β-SnS (space group Cmcm), (001) biaxial strain, ε = +1% | HSE12s | computed band gap 0.62 eV [measured: unstrained SnS (Pnma): band gap 1.08 eV (300 K, optical absorption)]
Zn4CdSe5 (space group I4/mmm) | HSE06 (remark: doubtful: it includes the strain energy of another functional's geometry) | formation energy -0.53 eV/atom
Pt3PdGe8 (space group Pm-3m) | PBEsol | refractive index at 193 nm 1.296 | extinction coefficient at 193 nm 2.693
GaFe9Sc2 (space group P4/mmm) | PBEsol | computed band gap 0.00 eV
AlSrO3 (space group Pm-3m) | WC | computed band gap 0.00 eV
Sc3InO6 (space group R3), on the lattice of Sc3VO6 | r²SCAN | onset of strong absorption (10 per μm) 5.363 eV | reflectance at 589 nm 12.67 % | refractive index at 589 nm 2.106 | extinction coefficient at 589 nm 0.000 | refractive index at 193 nm 2.712 | extinction coefficient at 193 nm 1.045
C11H12FIN4O3 (space group P1), at 0.5 GPa | HSE12s+SOC | computed band gap 3.80 eV
Pb7S6Te (space group R-3m) | PET-MAD-S 1.6 (machine-learned potential) | lowest optical phonon at the zone centre (negative if imaginary) 22.68 cm⁻¹
6H-ZnS, +1.5% strain applied along the [11-20] axis | r²SCAN | volume 19.7 Å³/atom [measured: unstrained ZnS (16-layer polytype, P63mc): volume 19.78 Å³/atom (diffraction)]
In3CuPt2La3 (space group P-62m) | optB86b-vdW (remark: doubtful: it includes the strain energy of another functional's geometry) | formation energy -0.84 eV/atom
Al6AgNi3Pt2 (space group Amm2) | PBEsol | volume 13.3 Å³/atom
Ta2TiMo9 (space group Immm) | HSE06 | formation energy -0.13 eV/atom
In5LiLa (space group P4/mmm) | HSE06 (remark: without LO-TO splitting) | highest zone-center phonon 348 cm-1
Fe2Mn (space group Fmmm), (001) biaxial strain, ε = +1.6% | r²SCAN | density of states within about 0.2 eV of the Fermi level 0.814 states/eV per atom | mean Fermi velocity 3.478 10⁵ m/s | spin polarisation near the Fermi level 48.36 % | largest spin moment on one atom 2.432 μB
Ge3S4Te2 (space group C2/m) | optB86b-vdW | density of states within about 0.2 eV of the Fermi level 0.200 states/eV per atom
Cd5ZnBa5 (space group Amm2), (001) biaxial strain, ε = +2% | SevenNet-0 (machine-learned potential) | volume 37.2 Å³/atom
Sn2Pb2SeS3 (space group Cmmm) | PBEsol (remark: without LO-TO splitting) | highest zone-center phonon 234 cm-1
ZnCdMg2O4 (space group P3m1) | PET-MAD-S 1.6 (machine-learned potential) | volume 12.9 Å³/atom
GeH3Cl (space group Cmc21), at 1 GPa | rev-vdW-DF2 | volume 14.5 Å³/atom
NbRhAl5 (space group P4/mmm) | PBEsol | density of states within about 0.2 eV of the Fermi level 0.482 states/eV per atom | shear modulus (Hill average) 70.61 GPa | Young's modulus (Hill average) 180.2 GPa | elastic constant C11 223.7 GPa | elastic constant C12 76.72 GPa | elastic constant C13 89.64 GPa
B-Ta2O5 (space group C2/c) | GW (G0W0@HSE06) | computed band gap 5.06 eV [measured: Ta2O5 (phase not stated): band gap 4.0 eV (n-type)]
C2H9N5O7 (space group P-1) | HISS | computed smallest direct gap 3.432 eV
Mn3MgSe2Te2 (space group P3m1), at the lattice parameters of MgZn3Se2Te2 | HSE06 | computed band gap 1.60 eV
Hg3ZnTeSe3 (space group Cm) | PBEsol | formation energy -0.26 eV/atom
Ti2Se3 (space group R-3m), +2% strain applied along the [11-20] axis | r2SCAN+rVV10 | volume 20.7 Å³/atom
C4H5N3O5 (space group P-1) | r2SCAN0 | computed band gap 4.52 eV
Mg2NiO3 (space group Immm) | LDA | magnetic moment 0.00 μB/atom
Hg2Mn2STe3 (space group R3m) | SevenNet-l3i5 (machine-learned potential) (remark: not the ground state) | volume 31.5 Å³/atom
CaAl2 (space group R-3m) | LAK | volume 24.3 Å³/atom [measured: CaAl2 (Fd-3m): volume 21.49 Å³/atom (diffraction)]
Al4Co3Ag (space group P4/mmm) | PBEsol | formation energy -0.49 eV/atom
PbGe2Si5 (space group Pmm2), under an applied pressure of 8 GPa | HSE06 | computed smallest direct gap 0.551 eV
LaBiO3 (space group P-3m1) | DD-r2SCANH | computed smallest direct gap 3.989 eV